Simulation summary

Compound; Space group; System; Functional; Remark; Result; experiment
SrYAl4; F-43m; -1% biaxial strain in the (110) plane; r²SCAN; -; "density of electronic states g(E) within roughly 0.2 eV on either side of the Fermi level 0.538 states/eV per atom; E(ε) − E(0) 1.968 meV/atom; mean biaxial stress (tension positive) -1.537 GPa"; -
MgBeGe2P4; I-4; +2% biaxial strain in the (110) plane, other dimensions held; HSE06; -; lowest q = 0 optical phonon frequency ν_opt (minus sign if imaginary) 130.0 cm-1; -
LaPtSbO6; P312; -; GGA-PBEsol; -; enthalpy of formation -1.9 eV atom⁻¹; -
SnCd3STe3; Pm; -; r²SCAN; without LO-TO splitting; ω_max(Γ) 209 cm-1; -
spinel magnesium scandium selenide; Fd-3m; -; r2SCAN0; -; theoretical energy gap 3.0 eV; band gap 2.3 eV (powder, optical absorption)
CsNa2ScCl6; R3; -; HSE06; doubtful; hole effective mass (harmonic mean over directions) 6.377 m_0; -
silicon(IV) bromide; I-43m; -; r2SCAN+D3(BJ); -; V/N 39 Å^3/atom; SiBr4 (P21/c): volume 33.91 Å³/atom (147 K, diffraction)
PdAl2Se4; I-42m; -; HSE06; -; enthalpy of formation -0.7 eV atom⁻¹; -
SrHfP2; R-3m; -; GGA-PBEsol; without LO-TO splitting; ω_max(Γ) 326 cm-1; -
ZrCoZn; Cmcm; -; HISS; without LO-TO splitting; ω_max(Γ) 260 cm-1; -
Ni4Au; R-3m; at 4 GPa; HSE06; doubtful: the cell isn't fully relaxed; theoretical energy gap 0.0 eV; -
Sn2ClF5; I4mm; on the lattice of Pb2ClF5; SevenNet-0 (machine-learned potential); without LO-TO splitting; ω_max(Γ) 497 cm-1; -
Ca2Fe2Ge2C; C2/m; -; HSE12s; -; density of electronic states g(E) within roughly 0.2 eV on either side of the Fermi level 0.335 states/eV per atom; -
In10PN; P2/m; -; r²SCAN; doubtful: the cells may differ in a second way, such as a distortion that only some of them made, so their differences needn't come from the stated change; density of electronic states g(E) within roughly 0.4 eV on either side of the Fermi level 0.332 states/eV per atom; -
Ta3Co2Cu; P-3m1; -; PBEsol+SOC; -; density of electronic states g(E) within roughly 0.2 eV on either side of the Fermi level 0.808 states/eV per atom; -
NbPtSi; P4/nmm; -; LDA; -; enthalpy of formation -0.7 eV atom⁻¹; -